compound & symmetry & case & method & remark & result & experiment \\
\hline
A15 V$_{3}$Al & - & - & DFT (r2SCAN) & - & cell volume per atom 13.7 Å3/atom & - \\
Hf$_{2}$Pb & I4/mmm & - & DFT-PBEsol & - & minimum optical phonon frequency ω$_{min}$ at the Γ point (imaginary modes negative) 121.2 cm-1 & - \\
SnPbSe$_{4}$O$_{12}$ & P$\bar{1}$ & - & SCAN+rVV10 & - & excess enthalpy over a mechanical mixture of P21/c SnSe$_{2}$O$_{6}$ and P21/c PbSe$_{2}$O$_{6}$ -0.093 meV per atom & - \\
LiAlTe$_{2}$ & I$\bar{4}$2d & - & hybrid DFT (HSE06) & - & calculated lowest direct bandgap 3.133 eV & - \\
Sn$_{2}$SiC & P3m1 & - & PET-OMat-S (machine-learned potential) & without LO-TO splitting & top zone-centre optical mode 494 cm-1 & - \\
Mo2Co3Pt & P-6m2 & - & DFT-PBEsol & - & minimum optical phonon frequency ω$_{min}$ at the Γ point (imaginary modes negative) 63.07 cm-1 & - \\
SnGe & F$\bar{4}$3m & +3% biaxial strain parallel to (001) & TM & - & near-Fermi-level density of states (DOS, window half-width ≈ 0.2 eV) 0.042 states/eV per atom; strain-induced change in total energy 12.78 meV per atom & - \\
Mg$_{4}$TeSe$_{3}$ & Pm$\bar{3}$m & - & DFT (r2SCAN) & - & D$_{calc}$ 4.348 g/cm^3; average nearest-neighbor distance ⟨d$_{NN}$⟩ 2.804 Å; lattice parameter along the a axis 5.608 Å; mean interatomic distance between selenium and its 6 nearest neighbouring atoms 2.804 Å; mean interatomic distance between tellurium and its 6 nearest neighbouring atoms 2.804 Å & - \\
Ca4LaB3O10 & Cm & - & GW (G0W0@HSE06) & - & calculated band-gap energy 6.90 eV & - \\
ScAu$_{5}$ & P$\bar{6}$2m & - & rev-vdW-DF2 & - & cell volume per atom 17.8 Å3/atom & - \\
HfWGa & Imma & - & DFT (r2SCAN) & - & electron-phonon coupling constant λ 0.426; electron mean free path at 300 K 4.973 nm & - \\
Sn4S7Se & R3m & at 4.5 GPa & DFT (r2SCAN) & - & lattice parameter along the a axis 7.236 Å; lattice constant c 17.58 Å; D$_{calc}$ 4.864 g/cm^3; average nearest-neighbor distance ⟨d$_{NN}$⟩ 2.555 Å; shortest Se–neighbor distance in the first coordination shell 2.653 Å; longest Se–neighbour distance in the first coordination sphere 2.653 Å & - \\
Ti6ZnAl & Pm-3 & - & BEEF-vdW & - & calculated band-gap energy 0.00 eV & - \\
GeF$_{4}$ & I$\bar{4}$3m & pressurized to 1 GPa & MACE-MPA-0+D3(BJ) (machine-learned potential) & - & cell volume per atom 16.3 Å3/atom & GeF4 (I-43m) at ambient pressure: volume 16.50 Å³/atom (diffraction) \\
Sc$_{4}$HfCd & P4/mmm & - & DFT-PBEsol & - & resistivity–mean free path product in the basal plane 10.28 10⁻¹⁶ Ω m²; ρλ along the c-axis 26.97 10⁻¹⁶ Ω m²; ν$_{VRH}$ 0.281; longitudinal sound velocity v$_{l}$ (polycrystalline) 4.428 km/s; transverse acoustic velocity v$_{T}$ in polycrystalline form 2.446 km/s; θ$_{D}$ from elastic constants 288.1 K & - \\
Nb$_{4}$VC$_{2}$N$_{3}$ & P$\bar{6}$m2 & - & MACE-MPA-0 (machine-learned potential) & - & cell volume per atom 10.8 Å3/atom & - \\
AcLaTl$_{2}$SeS$_{3}$ & Pm & - & optB86b-vdW & doubtful: it includes the strain energy of another functional's geometry & excess enthalpy over a mechanical mixture of P2/m AcLaTl$_{2}$Se$_{4}$ and P2/m AcLaTl$_{2}$S$_{4}$ -0.128 meV per atom & - \\
CdHgZn$_{2}$Se$_{4}$ & P$\bar{4}$2m & cell parameters taken from CdHgZn$_{2}$S$_{4}$ & SOGGA & without LO-TO splitting & top zone-centre optical mode 277 cm-1 & - \\
Ba$_{3}$AlO$_{5}$ & I4/mcm & - & DFT-PBEsol & - & calculated band-gap energy 0.00 eV & - \\
Ca6PtAg & Amm2 & +1.5% uniaxial strain along [010] & hybrid DFT (HSE06) & - & cell volume per atom 33.4 Å3/atom & - \\
hexagonal GaS & - & uniaxial [11$\bar{2}$0] strain of +1% & optB88-vdW & - & minimum optical phonon frequency ω$_{min}$ at the Γ point (imaginary modes negative) 33.35 cm-1 & - \\
RuCu & Pmma & - & HSE12 & - & Hill-averaged shear modulus G$_{H}$ 76.24 GPa; modulus of elasticity (Hill average) 202.8 GPa; ν$_{VRH}$ 0.330; longitudinal sound velocity v$_{l}$ (polycrystalline) 5.313 km/s; transverse acoustic velocity v$_{T}$ in polycrystalline form 2.675 km/s; θ$_{D}$ from elastic constants 381.5 K & - \\
GeBr$_{4}$ & I$\bar{4}$2m & - & DFT (LDA) & - & calculated lowest direct bandgap 3.005 eV & - \\
MgYGaSn & Pmmm & - & hybrid DFT (HSE06) & - & calculated band-gap energy 0.00 eV & - \\